Simulation summary

DFT (PBE) predicts that a 2D slab of WTeS [No. 12] (layer count 1) has a theoretical band gap of 1.34 eV.
HSE06@PBE predicts that cadmium telluride(110) surface (t_film = 7.0 Å) has a theoretical band gap of 2.13 eV. As measured, bulk CdTe (F-43m) has a band gap of 1.44 eV (298 K).
vdW-DF-cx predicts that r-boron nitride has a theoretical band gap of 3.90 eV. Experiment gives it an optical gap of 5.95 eV (3-layer polytype, 8 K, micro-photoluminescence).
PBE0@PBE gives Sr2F3Cl(11-20) surface [No. 160] (t_film = 6.3 Å) a theoretical band gap of 6.90 eV.
DFT (PBE) gives carbon [No. 69] a theoretical band gap of 0.00 eV. Experiment gives C (diamond, Fd-3m) a band gap of 5.45 eV (298 K).
DFT (r2SCAN) gives Cs4PBr(11-20) surface [No. 166] (t_film = 12.5 Å) a theoretical band gap of 0.26 eV.
HSE06@PBE predicts that the (100) surface of CsCNO [Pnma] (7.8 Å film) has a theoretical band gap of 5.65 eV.
DFT (PBEsol) predicts that CaZn3O4 [No. 38] has a theoretical band gap of 1.19 eV.
DFT (PBE) gives the (010) surface of HfZrSi2 [Pmc21] (10.5 Å film) a theoretical band gap of 0.00 eV.
PBE+D3(BJ) gives AlIn3P4 [No. 215] a theoretical band gap of 1.06 eV. Experimentally, AlIn3P4 (alloy, P63mc) has a band gap of 2.05 eV (nanostructure, 300 K, cathodoluminescence).
HSE06@PBE gives a 2D slab of Sn4Se5S3 [No. 8] (3 monolayers) a theoretical band gap of 1.41 eV.
HSE06@PBE predicts that PbCd2S3 [No. 44] has a theoretical band gap of 2.41 eV.
DFT (LDA) gives Sc4AlN5 [No. 12] a theoretical band gap of 0.00 eV.
DFT (PBE) predicts that SnSi2Ge3(100) surface [No. 119] (d_slab = 4.1 Å, hydrogen termination) has a theoretical band gap of 1.38 eV.
HSEsol gives a 2D slab of lead(II) selenide [No. 63] (layer count 1) a theoretical band gap of 1.76 eV. When bulk PbSe (cubic, Fm-3m) is measured, the band gap is 0.28 eV (direct).
PBEsol+D3 gives a sheet of SnSTe [P3m1] (1 layer) a theoretical band gap of 0.00 eV.
DFT (r2SCAN) predicts that B1 zinc(II) oxide has a theoretical band gap of 1.32 eV. As measured, ZnO (phase not stated) has a band gap of 3.44 eV (direct, extrapolated to 0 K).
HSE06@PBE predicts that GaAl4BAs6 [No. 8] has a theoretical band gap of 0.88 eV.
DFT (PBE) predicts that the (100) surface of HfTiB2 [Pmn21] (6.2 Å film) has a theoretical band gap of 0.00 eV.
hybrid DFT (HSE06) predicts that a sheet of TiSnSe4 has a theoretical band gap of 0.00 eV.
HSE06@PBE gives Ga4AlAs5(11-20) surface [No. 8] (t_film = 8.1 Å) a theoretical band gap of 1.65 eV. In experiments on Al0.2Ga0.8As (alloy, F-43m), the band gap is 1.76 eV (film, low temperature, -400 mV bias, photocurrent onset).
DFT (LDA) gives YSc(11-20) surface [No. 187] (t_film = 5.2 Å) a theoretical band gap of 0.00 eV.
DFT (PBEsol) gives a (0001) film of Ru2Ir (about 13 Å thick ({111} on the underlying cubic axes), with Fe for the outermost Ru) a theoretical band gap of 0.00 eV.
DFT (PBEsol) gives Ru2GeSi [No. 4] (remark: doubtful: the gap is so narrow that the bands may be crossed or inverted) a theoretical band gap of 0.12 eV. As measured, RuSi0.5Ge0.5 (alloy, P213) has a band gap of 0.2 eV (electrical transport).